According to HSE06@PBE, Sr2AlTaO6 (I4/m) has a calculated band gap of 5.52 eV.
According to HSE06@PBE, 2H-MoTe2 (P63/mmc) (+1% biaxial strain in the (0001) plane) has a calculated band gap of 1.04 eV. In the lab, unstrained MoTe2 (2H (alpha), P63/mmc) shows a band gap of 0.96 eV (77 K, scanning tunneling spectroscopy).